At the r2SCAN level, B2 SrCd shows a bulk resistivity at room temperature of 19.4 μΩ cm. At the AM05 level, trigonal Sc2AlN3 [P3m1] shows a volume of 13.0 Å3/atom. At the PET-OMAD-S (machine-learned potential) level, hcp strontium [P63/mmc] shows a volume of 52.1 Å3/atom. When Sr (Fm-3m) is measured, the volume is 56.32 Å³/atom (diffraction). According to PBEsol, trigonal Al2PSb [P3m1] (ε_biax = -4.5% in the (0001) plane) has a lowest q = 0 optical phonon frequency ν_opt (minus sign if imaginary) of 57.04 cm-1.